An As_Bi× center (site 2 of 7) in Bi₇AsSe₄ (P3m1) (36-atom supercell) was studied in DFT-r2SCAN (remark: doubtful), where its mean density of states in a window of roughly ±0.4 eV centred on E_F equals 0.430 states/eV per atom.

Within HSE06@PBE, a (100) film of GaAl2As3 (about 8 Å thick ({110} on the underlying cubic axes), with P for the outermost As) is found to have an ionization potential (IP) of 5.83 eV.

B20 manganese monogermanide was studied in DFT (LDA) (remark: doubtful: it includes the strain energy of another functional's geometry), where its E_form equals -0.14 eV per atom.

Within DFT-r2SCAN, a Sb_Cd center in a sheet of cadmium chloride (14.3% Sb-doped) is found to have an ionization potential (IP) of 4.90 eV.

the Ir₂Ni (0001) surface (P-3m1) (19.2 Å thin film) was studied in DFT-PBE, where its net magnetic moment μ equals 0.09 Bohr magnetons per atom.

A nanosheet of Ti₃S₅Se was studied in RPBE, where its electron work function equals 5.52 eV.

In5AsSb4 (R3m) was studied in MACE-MPA-0 (machine-learned potential), where its c44 equals 14.87 GPa.

Within DFT-r2SCAN, CaPd₂As₂ (I4/mmm) is found to have a mean density of states in a window of roughly ±0.2 eV centred on E_F of 0.369 states/eV per atom.

A sheet of NbSSe (P-3m1) (1 layer) was studied in DFT (LDA), where its mean density of states in a window of roughly ±0.2 eV centred on E_F equals 0.911 states/eV per atom.

Within DFT (LDA), a Ga_Si center in HfNi₂Si₂ (I4/mmm) (substituted fraction x = 1/10) (remark: doubtful: it includes the strain energy of another functional's geometry) is found to have an energy of substitution of 0.99 eV.

A Hf_La center in lanthanum yttrium oxide (P-3m1) (substituted fraction x = 1/6) was studied in DFT (LDA), where its calculated maximum bandgap in the neighbourhood of the Fermi energy equals 3.749 eV and its calculated E_gap (HOMO-LUMO) equals 0.000 eV.

SnGe₂O₆ (C2) was studied in SevenNet-l3i5 (machine-learned potential), where its G_VRH equals 16.53 GPa, its Young's modulus (Voigt–Reuss–Hill average) equals 41.86 GPa, its ν_VRH equals 0.266, its longitudinal sound speed in the polycrystalline material equals 3.485 km s⁻¹, its aggregate shear-wave velocity V_S equals 1.968 km s⁻¹ and its θ_D from elastic constants equals 261.0 K.

Within revPBE, a neutral Zr vacancy in HfZrC2 (P4/mmm) (32-atom cell) is found to have a mean density of states in a window of roughly ±0.4 eV centred on E_F of 0.254 states/eV per atom.

the bcc iron (001) surface (Im-3m) (4.3 Å thin film) was studied in PBE+rVV10L, where its net magnetic moment μ equals 2.79 Bohr magnetons per atom.

Within r²SCAN+D3(BJ), Si substituting for P in AlGaNP (R3m) (1 in 7) (remark: doubtful: the moment doesn't fit the electron count, so bands are partly filled on this k-mesh) is found to have a calculated E_gap (HOMO-LUMO) of 0.000 eV.

The (11-20) surface of AgCoO2 (R-3m) (7.1 Å film) was studied in DFT-PBEsol, where its electron work function equals 4.53 eV.

Within DFT-PBE, a Siᵢ× center in silicon-III (32 atoms per supercell, pure elements as reference) is found to have a formation enthalpy of 2.67 eV.

Within DFT-PBEsol, cotunnite-type calcium hydride (Pnma) is found to have an a-axis length of 5.805 Å, a unit-cell parameter b of 3.529 Å, a cell length c of 6.677 Å, a density of 2.044 g/cc, a mean distance to the closest neighbouring atom of 2.267 Å and a closest atom–atom distance of 2.213 Å. Experimentally, it has a = 5.945, b = 3.592, c = 6.805 Å (powder X-ray diffraction, on the paper's own axes) and a density of 1.9 g/cm³ (298 K).

Within DFT-r2SCAN, HfVO₄ (P2₁/c) (remark: doubtful: it includes the strain energy of another functional's geometry) is found to have an E_form of -3.11 eV per atom.

Within DFT-PBE, a Vac_Ge× center (site 1 of 2) in Si₂CGe (R3m) (32-atom supercell) is found to have a mean density of states in a window of roughly ±0.4 eV centred on E_F of 0.196 states/eV per atom.

ordered Sn₀.₇₅Ge₀.₂₅ (C2/c) was studied in MACE-MPA-0 (machine-learned potential), where its E_form equals 0.09 eV per atom.

the HfNbO₄ (010) surface (Pmmn) (5.4 Å thin film) was studied in DFT-r2SCAN, where its mean density of states in a window of roughly ±0.2 eV centred on E_F equals 0.320 states/eV per atom.

Si₃Ge₂Sn (P3m1) was studied in DFT-HSE06, where its calculated maximum bandgap in the neighbourhood of the Fermi energy equals 0.709 eV and its calculated E_gap (HOMO-LUMO) equals 0.709 eV.

B2 CoGa (Pm-3m) was studied in DFT-PBE, where its mean density of states in a window of roughly ±0.4 eV centred on E_F equals 0.597 states/eV per atom.

Within DFT-PBEsol, a sheet of TiZrSnS6 is found to have an E_mix (reference: TiSn₂S₆ and TiZr₂S₆ sheets of the same type) of 9.797 meV/atom.

Ba2WTeO8 (I-4) was studied in DFT-PBEsol (remark: doubtful: it includes the strain energy of another functional's geometry), where its E_form equals -2.22 eV per atom.

Within DFT (LDA), a Vac_Al× center (site 1 of 2) in ordered AlTa₀.₂₅Nb₀.₇₅O₄ (Immm) (24 atoms per supercell, pure elements as reference) (remark: doubtful: it includes the strain energy of another functional's geometry) is found to have a formation enthalpy of 12.56 eV.

Within MACE-MPA-0 (machine-learned potential), YLu₃O₆ (Cm) is found to have a cell volume per atom of 13.0 A^3/atom.

Within PBE+D3, the 15R-zinc sulfide (11-20) surface (7.6 Å thin film) (remark: doubtful: it includes the strain energy of another functional's geometry) is found to have a specific surface energy of 0.68 J/m^2.

ScV₄N₅ (P4/mmm) was studied in DFT-PBE, where its mean density of states in a window of roughly ±0.4 eV centred on E_F equals 0.593 states/eV per atom.

A nanosheet of CuAl₂S₄ (R3m) (2L) was studied in PBE+D3(BJ), where its mean density of states in a window of roughly ±0.2 eV centred on E_F equals 0.303 states/eV per atom.

Within revPBE, a Ru_Fe center in filled skutterudite SrFe₄Sb₁₂ (12.5% Ru-doped) is found to have a total magnetization of the cell of 3.898 μB and a maximum spin magnetic moment on a single atom of 0.820 μB.